monoclinic Ti<sub>2</sub>PtNiSi<sub>4</sub> [Pm, No. 6], -1% biaxial strain in the (001) plane
functional: PET-OMat-S (machine-learned potential)
volume: 15 A^3/atom

TiSe [Pnma], +2.4% uniaxial strain along [100]
functional: SevenNet-0 (machine-learned potential)
volume: 18 A^3/atom
measured: unstrained TiSe (Pnma): volume = 17.56 Å³/atom (diffraction)

BaSrHf2O6 [Fm-3m]
functional: WC
volume: 14 A^3/atom

rhombohedral K<sub>2</sub>ClBr [R-3m, No. 166], -0.8% biaxial strain in the (0001) plane
functional: DFT-PBE
volume: 35 A^3/atom

cubic caesium iodide [Fm-3m, No. 225]
functional: DFT (LDA)
volume: 53 A^3/atom
measured: CsI (Pm-3m): volume = 47.62 Å³/atom (diffraction)

rhombohedral ZnWO<sub>3</sub> [R-3c, No. 167]
functional: DFT-PBE
volume: 11 A^3/atom

trigonal SnGe<sub>2</sub>SiO<sub>8</sub> [P3m1, No. 156]
functional: rigid-ion Morse (force field)
volume: 22 A^3/atom

trigonal MgCdNF [P3m1, No. 156], at 6 GPa
functional: DFT (LDA)
volume: 14 A^3/atom

KNa2CuO2 [I4mm]
functional: DFT-PBEsol
volume: 17 A^3/atom

SrCo3O4 [Pm-3m]
functional: r2SCAN+rVV10
volume: 11 A^3/atom

Na3As-type trisodium antimonide, -0.8% biaxial strain in the (0001) plane
functional: RPBE
volume: 31 A^3/atom
measured: unstrained Na3Sb (P63/mmc): volume = 29.48 Å³/atom (diffraction)

cubic VCoSi [F-43m, No. 216], +3% biaxial strain in the (001) plane
functional: DFT-r2SCAN
volume: 13 A^3/atom
measured: unstrained VCoSi (Pnma): volume = 12.23 Å³/atom (293 K, diffraction)

trigonal GaBP<sub>2</sub> [P3m1, No. 156]
functional: DFT-PBE
volume: 16 A^3/atom

D022-TiGa<sub>3</sub> [I4/mmm, No. 139]
functional: DFT-PBEsol
volume: 15 A^3/atom
measured: volume = 15.67 Å³/atom (diffraction)

monoclinic InAl<sub>3</sub>N<sub>4</sub> [Cm, No. 8]
functional: DFT-PBEsol
volume: 12 A^3/atom

CsCl-type NiGa
functional: DFT (LDA)
volume: 11 A^3/atom
measured: volume = 12.02 Å³/atom (diffraction)

monoclinic SiGe [Cm, No. 8], -3% uniaxial strain along [100]
functional: Tersoff (force field)
volume: 23 A^3/atom

tetragonal Rb<sub>3</sub>TaO<sub>8</sub> [I-42m, No. 121], -1.2% uniaxial strain along [100]
functional: DFT (LDA)
volume: 15 A^3/atom
measured: unstrained Rb3TaO8 (I-42m): volume = 16.76 Å³/atom (diffraction)

trigonal ZrSi<sub>4</sub>C<sub>3</sub>Ge<sub>2</sub> [P3m1, No. 156]
functional: rev-vdW-DF2
volume: 14 A^3/atom

hexagonal strontium monoxide [P6<sub>3</sub>/mmc, No. 194], started as P63/mmc
functional: PBE+D3
volume: 20 A^3/atom
measured: SrO (Fm-3m): volume = 17.01 Å³/atom (diffraction)

Sn5S3Se7 [P3m1], +3% biaxial strain in the (0001) plane
functional: r2SCAN+D3(BJ)
volume: 26 A^3/atom

monoclinic WMoS<sub>2</sub>Se<sub>2</sub> [Cm, No. 8]
functional: PBE+D3(BJ)
volume: 19 A^3/atom

monoclinic GaAlN<sub>2</sub>O<sub>8</sub> [C2, No. 5], +1.6% biaxial strain in the (001) plane
functional: DFT-PBE
volume: 11 A^3/atom

InGa2SbBi2 [P3m1], +1.5% biaxial strain in the (0001) plane
functional: DFT-PBEsol
volume: 33 A^3/atom

Mn4PdO5 [P2/m]
functional: PBE+U
volume: 13 A^3/atom

trigonal CdZnSSe [P3m1, No. 156], +1% biaxial strain in the (0001) plane
functional: DFT-PBE
volume: 25 A^3/atom

hexagonal MoSSe [P-6m2, No. 187]
functional: GFN1-xTB (tight binding)
remark: doubtful: it relaxed to a cell whose proportions differ from the given one's by over 8%
volume: 19 A^3/atom

PdIn [Pm-3m], -1% uniaxial strain along [001]
functional: PET-MAD-S 1.6 (machine-learned potential)
volume: 18 A^3/atom

cubic Cs<sub>2</sub>AgLaCl<sub>6</sub> [Fm-3m, No. 225]
functional: PET-OMat-S (machine-learned potential)
volume: 34 A^3/atom

monoclinic YLuSi<sub>2</sub>O<sub>7</sub> [C2/m, No. 12]
functional: DFT-PBE
volume: 13 A^3/atom

InGa4As5 [Imm2], -1% biaxial strain in the (001) plane
functional: AM05
volume: 24 A^3/atom

hexagonal BiTaSe<sub>4</sub> [P-6m2, No. 187], -0.75% biaxial strain in the (0001) plane
functional: PBE+D3(BJ)
volume: 24 A^3/atom